First-principles data

hexagonal GST-147 in P-3m1, trigonal / HSE06 hybrid DFT / calculated band gap Eg: 0.6 eV [observed: GeSb4Te7 (amorphous): optical gap 0.5 eV (film, optical transmission)]
V2O5 in P4/n / HSE06 hybrid DFT / calculated band gap Eg: 2.6 eV [observed: V2O5 (orthorhombic Pmmn): optical gap 2.11 eV (powder, 300 K, UV-vis diffuse reflectance)]
rhombohedral Y9Al5S21 in R3, rhombohedral / HSE06 hybrid DFT / calculated band gap Eg: 3.4 eV
cubic K2ZrTeO6 in Fm-3m, cubic / DD-r2SCANH with spin-orbit coupling / calculated band gap Eg: 5.5 eV
monoclinic CdP4 (cadmium tetraphosphide) in P2_1/c, monoclinic / DD-r2SCANH with spin-orbit coupling / calculated band gap Eg: 1.0 eV [observed: band gap 1.0 eV (monoclinic)]
monoclinic Ge2TeS in P2_1/m, monoclinic / r2SCAN+rVV10 / calculated band gap Eg: 0.6 eV
trigonal SrIr2P2 in P3_221, trigonal / HSE06 hybrid DFT / calculated band gap Eg: 0.6 eV
RbLuMgS3 in Cmcm / HSE06 hybrid DFT / calculated band gap Eg: 4.0 eV
rhombohedral LiSnCl3 (lithium tin trichloride) in R3c, rhombohedral / HSE06 hybrid DFT / calculated band gap Eg: 4.7 eV
triclinic LaBN2 in P-1, triclinic / DD-r2SCANH with spin-orbit coupling / calculated band gap Eg: 3.6 eV
orthorhombic Pb(BF4)Cl in Pmn2_1, orthorhombic / HSE06 hybrid DFT / calculated band gap Eg: 5.7 eV
rhombohedral RbDyO2 in R-3m, rhombohedral / HSE06 hybrid DFT (remark: 4f levels left out) / calculated band gap Eg: 5.1 eV
ZnIrF6 in R-3 / HSE06 hybrid DFT / calculated band gap Eg: 2.1 eV
Li2HgSiO4 in Pmn21 / HSE06 hybrid DFT / calculated band gap Eg: 3.1 eV
orthorhombic Ba2PrGaSe5 in Cmc2_1, orthorhombic / HSE06 hybrid DFT (remark: 4f levels left out) / calculated band gap Eg: 1.8 eV
triclinic BaHf15O31 in P1, triclinic / PBE0 / calculated band gap Eg: 5.7 eV
Sb4Te3Se3 in Cm / HSE06+D3 / calculated band gap Eg: 0.2 eV [observed: Sb2Se1.5Te1.5 (alloy): optical gap 0.09 eV (optical properties)]
CuAl2AsSe2 in I-4m2 / HSE06 hybrid DFT / calculated band gap Eg: 1.8 eV
hexagonal RaIn2P2 in P6_3/mmc, hexagonal / G0W0 with spin-orbit coupling / calculated band gap Eg: 0.5 eV
rhombohedral CuNiF6 in R-3, rhombohedral / HSE06 hybrid DFT / calculated band gap Eg: 1.4 eV
wurtz-stannite AgCd2GaS4 / HSE06 hybrid DFT / calculated band gap Eg: 2.2 eV [observed: optical gap 2.15 eV (orthorhombic, 300 K)]
trigonal BaLa2O2 in P3m1, trigonal / r2SCAN meta-GGA / calculated band gap Eg: 0.0 eV
iron metagermanate clinopyroxene in C2/c, monoclinic / r2SCAN+U / calculated band gap Eg: 1.2 eV
monoclinic Nb2Te2Se in C2/m, monoclinic / r2SCAN+rVV10 / calculated band gap Eg: 0.0 eV
monoclinic Y2Mo4O15 in P2_1/c, monoclinic / DD-r2SCANH with spin-orbit coupling / calculated band gap Eg: 6.2 eV [observed: band gap 3.5 eV (monoclinic, powder, UV-vis diffuse reflectance)]
tetragonal BaZn2BeO4 in I-42m, tetragonal / DD-r2SCANH with spin-orbit coupling / calculated band gap Eg: 4.2 eV
monoclinic LaSe2 (lanthanum diselenide) in P2_1/c, monoclinic / r2SCAN meta-GGA / calculated band gap Eg: 0.5 eV [observed: LaSe2 (P21/c): band gap 1.06 eV (film, optical transmission)]
hexagonal TbNi3CuB in P6/mmm, hexagonal / r2SCAN meta-GGA (remark: 4f levels left out) / calculated band gap Eg: 0.0 eV
orthorhombic Sr2La2O5 in Cmcm, orthorhombic / DD-RSH-CAM with spin-orbit coupling / calculated band gap Eg: 5.8 eV
GaNb3O9 in Pmma / HSE06 hybrid DFT / calculated band gap Eg: 3.7 eV
cubic Zn4SeS3 in P-43m, cubic / HSE06 hybrid DFT / calculated band gap Eg: 3.1 eV
Mg2ZnS3 in Cmc21 / HSE06 hybrid DFT / calculated band gap Eg: 4.2 eV